{"compound": "Fe2AlB2", "space_group": "P4/mbm", "measured": "Fe2AlB2 (Cmmm): band gap = 0 eV (metallic, no gap)", "method": "HISS", "calculated bandgap [eV]": 0.00}
{"compound": "Y2Si2O7", "space_group": "P21/m", "method": "LDA", "calculated widest DOS gap near the Fermi level E_F [eV]": 5.175, "calculated HOMO-LUMO gap [eV]": 5.175}
{"compound": "Hf3Te2", "space_group": "I4/mmm", "method": "LDA", "density of electronic states g(E) within roughly 0.4 eV on either side of the Fermi level [states/eV per atom]": 0.634}
{"compound": "orthorhombic Ca₂MgAu₃Al₄", "space_group": "C222, No. 21", "system": "lead dopant on an aluminum site (site 1 of 3), on 1 of 12 sublattice sites", "method": "OFR2", "density of electronic states g(E) within roughly 0.4 eV on either side of the Fermi level [states/eV per atom]": 0.487}
{"compound": "VPtGa", "space_group": "I4mm", "system": "(110) surface, 5.9 Å film", "method": "PBEsol", "density of electronic states g(E) within roughly 0.2 eV on either side of the Fermi level [states/eV per atom]": 0.776}
{"compound": "Hf2Se3Te", "space_group": "P3m1", "system": "neutral Se vacancy (site 4 of 6), 36-atom cell", "method": "r²SCAN+D3(BJ)", "density of electronic states g(E) within roughly 0.4 eV on either side of the Fermi level [states/eV per atom]": 0.319}
{"compound": "rhombohedral Fe₃Ni₅", "space_group": "R3m, No. 160", "method": "N12", "magnetization M [μ_B/atom]": 1.26}
{"compound": "orthorhombic sulphur", "space_group": "P2₁2₁2₁, No. 19", "system": "neutral vacancy (site 1 of 4), 32-atom supercell, referenced to the pure elements", "method": "PET-OMAD-S+D3(BJ) (machine-learned potential)", "E_f [eV]": 0.26}
{"compound": "orthorhombic ScNiGa₂", "space_group": "Cmcm, No. 63", "method": "r²SCAN+rVV10", "density of electronic states g(E) within roughly 0.4 eV on either side of the Fermi level [states/eV per atom]": 0.382}
{"compound": "BaPdAlSi2", "space_group": "I-4m2", "system": "(100) surface, 4.3 Å film", "method": "v2-sregTM", "density of electronic states g(E) within roughly 0.2 eV on either side of the Fermi level [states/eV per atom]": 0.312}
{"compound": "monoclinic Ga₂SSeTe", "space_group": "Cc, No. 9", "system": "arsenic dopant on a selenium site, on 1 of 6 sublattice sites", "method": "HSE06", "calculated widest DOS gap near the Fermi level E_F [eV]": 2.219, "calculated HOMO-LUMO gap [eV]": 0.000}
{"compound": "InPS2Se2", "space_group": "P1", "system": "Sn substituting for In, 1 in 6", "method": "HSE06", "calculated widest DOS gap near the Fermi level E_F [eV]": 1.323, "calculated HOMO-LUMO gap [eV]": 0.000}